First-principles data

When tetragonal Ba3Zr2Te7 (space group No. 139) is calculated with PBEsol (remark: doubtful), the electronic density of states near the Fermi level (within about 0.4 eV) is 0.216 states/eV per atom.
When TiCo (space group Pm-3m) (at 8 GPa) is calculated with RPBE, the volume per atom is 13.0 A^3/atom.
When rutile GeO2 (space group P42/mnm) (-1% biaxial strain in the (100) plane) is calculated with revPBE+D3(BJ), the volume per atom is 9.5 A^3/atom. Experimentally, unstrained GeO2 (P42/mnm) has a volume of 9.21 Å³/atom (diffraction).
We ran PBEsol on BiScO3 (space group Pm-3m) and found that its relative energy E_rel (reference: P4mm structure) is 218.4 meV per atom.
We ran revPBE+D3(BJ) on orthorhombic AlB3N3As (space group No. 25) and found that its formation energy from the elements is -0.12 eV atom⁻¹.
We ran r2SCAN on HgZnS2 (space group P63mc) (+2.4% uniaxial strain along [11-20], other dimensions held) and found that its average nearest-neighbour interatomic distance is 2.403 Å, its shortest Zn nearest-neighbour distance is 2.332 Å and its distance from Zn to its farthest first-shell neighbor is 2.428 Å.
When monoclinic BaBiO3 (space group No. 12) is calculated with PBEsol, the min. NN distance for Bi is 2.141 Å.
We ran PBE on tetragonal Hf2Cd (space group No. 139) and found that its crystallographic density D_x is 11.85 g/cm³, its average nearest-neighbour interatomic distance is 3.068 Å, its unit-cell parameter a is 3.085 Å, its c-axis length is 13.83 Å and its average distance from the Hf site to its 12 nearest neighbors is 3.125 Å. In the lab, it shows a = 3.27, c = 11.88 Å (MoSi2 type).
We ran Stillinger-Weber (force field) on rhombohedral Zn4SeTe3 (space group No. 160) (-0.75% uniaxial strain parallel to [0001]) and found that its volume per atom is 26.8 A^3/atom.
We ran LDA on tetragonal MnGaGe (space group No. 129) and found that its magnetization M is 0.75 μB per atom. Experimentally, it has a net moment of 0.553 μB/atom (at 4.2 K, from the saturation magnetisation).
When tetragonal PtNi2 (space group No. 139) is calculated with PBEsol, the volume per atom is 12.1 A^3/atom.
We ran PET-MAD-S 1.6 (machine-learned potential) on orthorhombic AuPb4 (space group No. 68) (+1.5% shear deformation between [100] and [001]) and found that its total energy per atom referenced to zero strain is 0.304 meV per atom and its shear stress τ is 0.226 GPa.
We ran PBEsol on orthorhombic PdNiGe2 (space group No. 31) (-2.4% uniaxial strain parallel to [010]) and found that its calculated band gap is 0.00 eV.
When orthorhombic BaCaTi2O6 (space group No. 25) is calculated with r2SCAN (remark: doubtful: it includes the strain energy of another functional's geometry), the formation energy from the elements is -3.40 eV atom⁻¹.
We ran r2SCAN on orthorhombic Cs2ZnBr4 (space group No. 62) (+0.5% uniaxial strain parallel to [010]) and found that its unit-cell parameter a is 10.29 Å, its lattice constant b is 7.787 Å, its c-axis length is 13.52 Å, its crystallographic density D_x is 3.990 g/cm³, its average nearest-neighbour interatomic distance is 2.777 Å and its shortest Zn nearest-neighbour distance is 2.405 Å. Experiment gives Cs2ZnBr4 (Pnma) a = 10.196, b = 7.77, c = 13.517 Å (diffraction, on the paper's own axes).
When monoclinic Mg2ZnCl6 (space group No. 12) is calculated with MACE-MPA-0+D3(BJ) (machine-learned potential), the lowest optical phonon frequency at Γ (imaginary shown as negative) is 82.61 cm^-1.
When monoclinic Nb3NiSi4 (space group No. 6) is calculated with MACE-MPA-0 (machine-learned potential), the VRH shear modulus G is 72.40 GPa and the VRH Young's modulus is 193.4 GPa.
When tetragonal Sr2HfTiO6 (space group No. 123) (P = 20 GPa) is calculated with PBE, the (V − V_0)/V_0 is -9.368 %.
We ran PBEsol on a 2D sheet of Sc2PCl2I and found that its E_vac − E_VBM is 4.69 eV.
We ran HSE06@PBE on trigonal LiNbO3 (biaxially strained by -3% in the (0001) plane) and found that its calculated band gap is 5.47 eV. In experiments on unstrained LiNbO3 (R3c), the band gap is 4.0 eV (approximate).
When rhombohedral Hf4WC5 (space group No. 166) is calculated with PBE, the electronic density of states near the Fermi level (within about 0.2 eV) is 0.200 states/eV per atom.
We ran MACE-MPA-0 (machine-learned potential) on triclinic TaNbO5 (space group No. 1) (P1 ordering, 67% unlike pairs) and found that its volume per atom is 14.5 A^3/atom.
When tetragonal BaAl4Si3 (space group No. 123) is calculated with PBE (remark: without LO-TO splitting), the highest phonon wavenumber at q = 0 (without LO–TO splitting) is 359 cm^-1.
We ran r2SCAN on antifluorite Rb2S (space group Fm-3m) (-1% biaxial strain in the (001) plane) and found that its volume per atom is 38.7 A^3/atom. In the lab, unstrained Rb2S (Fm-3m) shows a volume of 37.31 Å³/atom (diffraction).